At the LDA level, As2 Hg3 P3 Sb1 (space group P31m) (remark: doubtful: it includes the strain energy of another functional's geometry) shows a mixing energy relative to HgAsP and HgSbP in the P3m1 structure of 5.221 meV atom⁻¹. According to PBEsol+DMFT, FeHfF6 (space group R-3m) has a theoretical bandgap of 3.8 eV. According to r²SCAN+D3(BJ)-ATM, L12 NbIr<sub>3</sub> has a theoretical bandgap of 0.0 eV. At the HSE06 level, Br1 O6 Pt1 Rb1 (space group P312) (lattice fixed to that of RbPtO<sub>6</sub>I) shows a theoretical lowest direct bandgap of 2.671 eV. According to HSE12s, Ag2 Cu1 Pt3 (space group P-3m1) (under uniaxial strain of -1% in the [11-20] direction) has a theoretical bandgap of 0.0 eV. According to LDA, Cs1 I6 K2 Tl3 (space group Cm) has a hole effective mass (harmonic mean over directions) of 1.406 m₀ and a mixing energy relative to KTlI<sub>2</sub> and CsTlI<sub>2</sub> in the R3m structure of 3.328 meV atom⁻¹. At the r²SCAN level, C1 O3 Rb1 (space group R-3c) shows a volume of 20 Å³/atom. Measurements on C1 O3 Rb1 (P21/c) find a volume of 15.37 Å³/atom (diffraction). At the r²SCAN level, Mo5 Nb3 (space group Im-3m) shows a length of lattice vector a of 6.405 Å, a ρ<sub>calc</sub> of 9.588 g/cm3 and an average nearest-neighbour interatomic distance of 2.773 Å. According to GGA-PBEsol, Au1 Ba1 Ca1 P1 (space group F-43m) has a ΔE<sub>f</sub> of -0.8 eV per atom. According to r²SCAN, Al4 Ta1 Ti3 (space group C2) (remark: doubtful: the average over energy may be far from the value at the Fermi level itself, and can even change the other way) has an electronic DOS in a window of about ±0.2 eV centered on the Fermi energy of 0.696 states/eV per atom. According to GGA-PBEsol, Cu1 Ni5 (space group P4/mmm) (remark: without LO-TO splitting) has a top zone-centre optical mode of 302 cm^-1. According to HSE06, La1 Rh1 Te1 (space group F-43m) has a theoretical lowest direct bandgap of 1.516 eV. At the PET-MAD-S 1.6+D3(BJ) (machine-learned potential) level, ZnGa2SiO6 (space group P-3m1) shows a volume of 11 Å³/atom. At the LDA level, As1 Ga1 N1 Sb1 (space group Pmn2<sub>1</sub>) (remark: doubtful: the gap is so narrow that the bands may be crossed or inverted) shows a theoretical bandgap of 0.0 eV. According to LDA, Ag1 Ga1 Mg2 Te4 (space group I-42m) (under uniaxial strain of +4.5% in the [001] direction) has a volume of 31 Å³/atom. According to HSE03, Cd2 Ga1 Li1 S4 (space group I-42m) ((001) biaxial strain, ε = -1.5%) has a theoretical lowest direct bandgap of 2.827 eV, an energy relative to the unstrained structure of 1.625 meV atom⁻¹ and an avg. in-plane stress (+ = tension) of -0.770 GPa. At the GGA-PBEsol level, TaRh3 (space group P63/mmc) shows an electron-phonon resistivity at 300 K of 11 uOhm cm. At the HSE06 level, Ag3 Ba2 Cu1 O4 (space group C2/m) shows a theoretical bandgap of 3.0 eV. At the rev-vdW-DF2 level, Hf2 S1 Se3 (space group Pm) shows a theoretical bandgap of 0.6 eV. In experiments on Hf2 S1 Se3 (alloy, P-3m1), the band gap is 1.35 eV (300 K, optical absorption edge). According to BEEF-vdW, Ge2 Nb2 Sc1 Y1 (space group P4mm) has a ΔE<sub>f</sub> of -0.6 eV per atom. According to GGA-PBEsol, Al2 B3 N5 (space group Imm2) ((001) biaxial strain, ε<sub>∥</sub> = +2%, ε<sub>⊥</sub> = 0) has a theoretical bandgap of 3.0 eV. According to HSE06, Ag2 Al1 Ga1 S1 Se3 (space group P1) has a theoretical lowest direct bandgap of 2.038 eV and a hole effective mass (harmonic mean over directions) of 0.452 m₀. At the SevenNet-0+D3(BJ) (machine-learned potential) level, ScGeTe3 (space group P-31m) shows a volume of 29 Å³/atom. According to PET-OMat-S (machine-learned potential), Ca1 Ni2 P2 (space group I4/mmm) has a volume of 14 Å³/atom.